We ran LDA on AgInS2 (space group P3m1) (lattice fixed to that of AgInSe2) and found that its lowest zone-centre optic mode frequency (negative when imaginary) is 43.65 1/cm.
We ran G0W0+BSE on Ruddlesden-Popper K3Zn2F7 and found that its Eb^exc of the direct-exciton ground state is 1.719 eV, its lowest optically allowed excitonic transition energy is 8.842 eV, its energy at which optical absorption first reaches 10 per micrometre is 8.894 eV, its reflectance at 589 nm is 3.397 %, its RI at 589 nm is 1.452 and its RI at 193 nm is 1.554.
We ran PBEsol on BaCaAl4Se4Te4 (space group C222) ([010] axis strained uniaxially by +0.75%) and found that its theoretical energy band gap is 1.98 eV.
When RuPtCoAl3 (space group P4mm) (-1.5% isotropic strain within the (001) plane) is calculated with PET-OMat-S (machine-learned potential), the energy relative to the unstrained structure is 5.775 meV atom⁻¹ and the average in-plane stress (tensile positive) is -4.665 GPa.
We ran r2SCAN on ordered In0.4Ga0.6P (space group Imm2) (-0.8% isotropic strain within the (100) plane) and found that its harmonic mean of the directional hole effective masses is 0.219 m₀, its energy relative to the unstrained structure is 1.536 meV atom⁻¹ and its average in-plane stress (tensile positive) is -1.389 GPa.
When Ag4Cd2SnGeS8 (space group Pm) (at 3 GPa) is calculated with r2SCAN, the electron effective mass is 0.16 m₀.
When Ni5S (space group C2/m) is calculated with HSE06, the theoretical energy band gap is 0.00 eV.
Experiment gives C20H24N4O10 (P-1) a volume of 9.40 Å³/atom (90 K, diffraction). When C20H24N4O10 (space group P-1) is calculated with r2SCAN+D3(BJ) (remark: doubtful: the cell isn't fully relaxed), the volume per atom is 9.0 Å^3/atom.
When Ge4RuP4 (space group P1) (-2.25% uniaxial strain along [100]) is calculated with MACE-MPA-0+D3(BJ) (machine-learned potential), the energy relative to the unstrained structure is 2.552 meV atom⁻¹ and the stress along the uniaxial loading direction (positive for tension) is -1.984 GPa.
Experiment gives TiTe2 (P-3m1) a density of 6.28 g/cm³. When TiTe2 (space group Pa-3) is calculated with r2SCAN+D3(BJ), the theoretical density is 6.201 g/cm3, the average nearest-neighbor distance is 2.859 angstrom, the lattice constant a is 6.873 angstrom and the shortest Ti–X distance (X any atom) is 2.859 angstrom.
We ran r2SCAN on CoPtCu2Al4 (space group P4mm) (remark: doubtful: it relaxed to a cell whose proportions differ from the given one's by over 8%; without LO-TO splitting) and found that its top zone-centre optical mode is 410 1/cm.
When LaCoGe3 (space group I4mm) (+1% biaxial strain in the (001) plane) is calculated with r2SCAN, the strain perpendicular to the (001) plane is -0.701 %.
We ran PBEsol on CdPtF6 (space group P-31c) and found that its electron effective mass is 1.60 m₀.
When C6H8Cl2N2Pd (space group P2/c) is calculated with r2SCAN+rVV10, the shortest N–neighbor distance in the first coordination shell is 1.024 angstrom and the distance from nitrogen to the furthest atom in its first coordination sphere is 1.029 angstrom.
When MgMn3SeTe3 (space group Amm2) (lattice fixed to that of MgZn3SeTe3) is calculated with GAM, the maximum spin magnetic moment on a single atom is 4.455 μ_B.
When ZrTi2MoZn2 (space group Cmmm) (uniaxial ε_[001] = +3%, ε⊥ = 0) is calculated with r2SCAN, the average nearest-neighbor distance is 2.768 angstrom, the shortest Zr–neighbor distance in the first coordination shell is 2.821 angstrom and the distance from zirconium to the furthest atom in its first coordination sphere is 3.396 angstrom.
When Ba6MgPbO2 (space group Fm-3m) (+2% biaxial strain in the (001) plane, other dimensions held) is calculated with PBEsol, the electronic DOS in a window of about ±0.2 eV centered on the Fermi energy is 0.975 states/eV per atom, the energy relative to the unstrained structure is 5.817 meV atom⁻¹ and the average in-plane stress (tensile positive) is 1.355 GPa.
When Sc2AuTl (space group P4/mmm) is calculated with r2SCAN, the Debye temperature ΘD from the average sound velocity is 225.8 K.
When PbSn2HgTe4 (space group Imma) (Imma-type order, 46% pairs of dissimilar atoms) is calculated with r2SCAN, the electronic DOS in a window of about ±0.4 eV centered on the Fermi energy is 0.338 states/eV per atom and the total energy with respect to the P2/m-ordered phase is -0.110 meV atom⁻¹.
When Cu2AlBS4 (space group Aem2) is calculated with PBEsol, the energy at which optical absorption first reaches 10 per micrometre is 2.330 eV, the reflectance at 589 nm is 31.71 %, the RI at 589 nm is 3.567, the extinction coefficient k at 589 nm is 0.192, the RI at 193 nm is 2.747 and the extinction coefficient k at 193 nm is 2.065.
When Pd4PtSe (space group C2/m) is calculated with PBEsol+DMFT, the largest lasting magnetic moment of any d shell in the paramagnetic regime is 0.043 μ_B, the highest instantaneous on-site magnetic moment of the d electrons is 0.724 μ_B and the mass enhancement factor is 1.061.
When KIF6 (space group R-3m) is calculated with PBEsol (remark: doubtful), the electron effective mass is 2.86 m₀.
We ran PBEsol on AlCo3 (space group Pm-3m) and found that its theoretical energy band gap is 0.00 eV.
We ran PBEsol+DMFT on ZrCo5 (space group F-43m) (uniaxial ε_[111] = -3.6%, ε⊥ = 0) and found that its theoretical energy band gap is 0.00 eV.